| formula | space group | system | method | result | experiment |
|---|---|---|---|---|---|
| ScBa2TaO6 | Pmm2 | - | r2SCAN+rVV10 | calculated band gap 1.6 eV | ScBa2TaO6 (Fm-3m): band gap 4.66 eV (powder, diffuse reflectance) |
| Ge₂S₅Sc₂ | P3̄m1 | - | PBE+D2 | volume 20 Å³ per atom | - |
| CoCu | P3m1 | biaxial ε_∥ = +0.75%, (0001) plane | MACE-MPA-0 (machine-learned potential) | volume 12 Å³ per atom | - |
| MoReS2Se2 | P3m1 | - | rev-vdW-DF2 | volume 19 Å³ per atom | - |
| AuGa₃ | Pm3̄n | - | r2SCAN | volume 18 Å³ per atom | - |
| CaCu₂O₄Sr | P4/mmm | biaxial ε_∥ = -1%, (110) plane | PBEsol | strain normal to the (110) plane 0.477 % | - |
| monoclinic lanthanum orthoborate | - | -1% axial strain in the [001] direction | HSE06 | calculated smallest direct gap 6.541 eV | - |
| ordered GaP₀.₂₅As₀.₇₅ | R3m | -1.5% axial strain in the [0001] direction | PBE | hole mass (harmonic mean over directions) 0.097 m_e; energy relative to the unstrained cell 2.221 meV/atom; uniaxial stress, positive in tension -1.941 GPa | - |